Calculations on Cu2SSe (P3m1) (at 20 GPa) with GGA-PBEsol yield a volume of 15.3 A^3/atom.

Calculations on V2Mo2O11 (R-3m) (-1% uniaxial strain along [0001]) with PBE0 yield a calculated band gap of 2.44 eV.

With HSE, we obtain for a 2D form of CdZnCl4 (cadmium zinc chloride) (+0.5% biaxial strain in its plane) a calculated band gap of 5.47 eV.

Calculations on In2PO5 (No. 2) with GGA-PBE yield a CBM effective mass of 0.59 mₑ.

With r²SCAN, we obtain for In2PAs (No. 115) (+2% uniaxial strain along [001]) a calculated minimum vertical band gap of 0.441 eV.

With GGA-PBE, we obtain for Sn3GeSi2N8 (No. 6) (+1.5% uniaxial strain along [010], other dimensions held) an average distance from each atom to its closest neighbor of 1.861 angstrom, a min. N–1NN distance of 1.734 angstrom and a longest N bond length in the first coordination shell of 2.086 angstrom.

As measured, unstrained LiMnAs (tetragonal, antiferromagnetic, P4/nmm) has an ordered moment of 3.72 μB (for Mn, 1.6 K, neutron powder diffraction). Calculations on LiMnAs (lithium manganese arsenide) (No. 129) (+1% biaxial strain in the (001) plane) with rSCAN yield a maximum spin magnetic moment on a single atom of 4.096 μ_B, a strain energy Es of 1.131 meV per atom and an average in-plane stress (tensile positive) of 1.082 GPa.

Calculations on GeS2 (No. 122) (+3% uniaxial strain along [110], other dimensions held) with GGA-PBE yield a calculated minimum vertical band gap of 2.564 eV.

With AM05, we obtain for wurtzite BeSe a directionally averaged hole effective mass (harmonic mean) of 0.443 mₑ.

As measured, SnSb2Te4 (R-3m) at ambient pressure has a volume of 31.94 Å³/atom (diffraction). Calculations on SnSb2Te4 (No. 119) (at 4 GPa) with PET-MAD-S 1.6 (machine-learned potential) yield a volume of 30.9 A^3/atom.

With r2SCAN+D3(BJ)-ATM, we obtain for InGa3Sb3As (No. 38) a formation energy of -0.20 eV atom⁻¹.

With MACE-MPA-0 (machine-learned potential), we obtain for Li2Pd3SO8 (R-3m) a formation energy of -0.95 eV atom⁻¹.

Calculations on Ge2SiN4 (Cc) (+2.4% biaxial strain in the (001) plane, other dimensions held) with GGA-PBEsol yield a strain energy Es of 19.24 meV per atom and an average in-plane stress (tensile positive) of 11.61 GPa.

With PW91, we obtain for LiHg2Si2 (lithium mercury silicide) (No. 127) a density of states within about 0.2 eV of the Fermi energy of 0.400 states/eV per atom.

With PET-OMat-S (machine-learned potential), we obtain for a 2D form of ZrPtS2Se2 (+1.5% biaxial strain in its plane) a strain energy Es of 3.748 meV per atom and a mean in-plane 2D stress (positive = tensile) of 1.030 N/m.

Calculations on CoNiCu intermetallic (No. 44) with PET-OMat-S (machine-learned potential) (remark: without LO-TO splitting) yield a highest optical phonon frequency at Γ of 257 cm-1.

With GGA-PBE, we obtain for Sc4BN5 (No. 12) a formation energy of -1.12 eV atom⁻¹.

Calculations on InAuO (indium gold oxide) (No. 67) (at 6 GPa) with GGA-PBEsol yield a density of states within about 0.2 eV of the Fermi energy of 0.119 states/eV per atom.

Calculations on a 2D form of ZrPtS4 (zirconium platinum sulfide) (-1% uniaxial strain in its plane, at right angles to a shortest lattice vector) with GGA-PBEsol yield a min. optical phonon freq. at Γ (imag. as negative) of -128.8 cm-1.

Calculations on TaMnB2 (Amm2) (+0.75% biaxial strain in the (010) plane) with r²SCAN yield a density of states within about 0.2 eV of the Fermi energy of 0.259 states/eV per atom, a mean Fermi speed of 4.099 10⁵ m/s, a spin polarisation near the Fermi level of 18.12 % and a maximum spin magnetic moment on a single atom of 2.411 μ_B.

With GGA-PBEsol, we obtain for ThSn3 intermetallic (No. 221) (on the lattice of ThRh3) a bulk modulus K of 412 GPa.

As measured, NbN (phase not stated) at ambient pressure has a band gap of 0 eV (a metal, no gap). Calculations on NbN (niobium nitride) (No. 186) (at 9 GPa) with GGA-PBEsol yield a calculated band gap of 0.00 eV.

With MACE-MPA-0 (machine-learned potential), we obtain for ScTaO4 (scandium tantalum oxide) (No. 65) a min. optical phonon freq. at Γ (imag. as negative) of 16.34 cm-1.

When unstrained BaTiO3 (P4mm) is measured, the electronic permittivity is 5.8 (square of refractive index), the refractive index is 2.4 (average index) and the size of the birefringence is 0.07 (single crystal). Calculations on tetragonal BaTiO3 (-2% biaxial strain in the (001) plane) with GGA-PBEsol yield a min. optical phonon freq. at Γ (imag. as negative) of 164.0 cm-1, an orientationally averaged electronic relative permittivity εr,∞ of 6.018, a direction-averaged n(0) of 2.453 and a birefringence Δn (ne − no) of -0.195.

In the lab, BiFeO3 (perovskite) shows a saturation moment per atom of 0.01 μB (in a saturating field, 5 K, weak ferromagnetism of canted antiferromagnet, epitaxial film, SQUID magnetometry). Calculations on BiFeO3 (C2/m) with revPBE (remark: not the ground state) yield a magnetic moment per atom of 0.72 Bohr magnetons per atom.

With GGA-PBE, we obtain for TiPtS4 (titanium platinum sulfide) (No. 10) (remark: doubtful: it includes the strain energy of another functional's geometry) a formation energy of -0.82 eV atom⁻¹.

Calculations on TaC (tantalum carbide) (No. 186) (started as P63mc (form 1)) with PET-OMAD-S (machine-learned potential) yield a ΔE relative to P3m1 of -2.92 meV per atom.

With GGA-PBEsol, we obtain for Sr3SiS (P3m1) a volume of 33.2 A^3/atom.

With MACE-MPA-0 (machine-learned potential), we obtain for Mg6CdS7 (magnesium cadmium sulfide) (No. 166) a volume of 18.2 A^3/atom.

With LDA, we obtain for Au2Pb intermetallic (No. 227) (+2.4% biaxial strain in the (110) plane) an average in-plane stress (tensile positive) of 3.306 GPa.

Calculations on InNaO (indium sodium oxide) (No. 123) with MACE-MPA-0 (machine-learned potential) yield an arithmetic mean of the Voigt and Reuss shear moduli of 37.92 GPa, a modulus of elasticity (Hill average) of 94.34 GPa, a highest phonon frequency at q = 0 for the cell used in the calculation of 376.0 cm-1, a VRH Poisson's ratio of 0.244, a longitudinal sound speed in the polycrystalline material of 4.692 km s⁻¹ and a S-wave velocity of the polycrystalline material of 2.730 km s⁻¹.

With GGA-PBEsol, we obtain for InGaAl2N4 (indium gallium aluminum nitride) (No. 111) (+4.5% shear strain between [110] and [001]) an average distance from each atom to its closest neighbor of 1.934 angstrom, a min. Al–1NN distance of 1.899 angstrom and a longest Al bond length in the first coordination shell of 1.928 angstrom.